orthorhombic LuMoN₃ [Cmcm], on the lattice of BiMoN3
functional: PBEsol
calculated direct gap E_g,dir: 0.864 eV

trigonal SrNi₂F₆ [P3̄1m]
functional: HSE06
magnetic moment: 0.44 Bohr magnetons per atom

Hf2Al [I4/mcm], on the lattice of Hf2Si
functional: r2SCAN+SOC
near-Fermi-level density of states (DOS, window half-width ≈ 0.2 eV): 0.880 states/eV per atom

cubic MgMo₂O₄ [Fd3̄m], at 12 GPa
functional: BLYP
volume per atom: 11.0 A^3/atom

hcp Ca
functional: HSE06
avg. Fermi velocity v_F: 5.711 10⁵ m/s

tetragonal Rh₂PdSb [I4/mmm]
functional: PBEsol+SOC
near-Fermi-level density of states (DOS, window half-width ≈ 0.2 eV): 0.999 states/eV per atom
avg. Fermi velocity v_F: 3.002 10⁵ m/s

γ-GaSe [R3m], +2% uniaxial strain along [1-100]
functional: rVV10
remark: doubtful: the gap is so narrow that the bands may be crossed or inverted
calculated direct gap E_g,dir: 0.139 eV
measured: unstrained GaSe (R3m): band gap = 2.0 eV

wolframite-type ScTaO₄
functional: vdW-DF
remark: doubtful: it includes the strain energy of another functional's geometry
ΔH_f: -3.45 eV atom⁻¹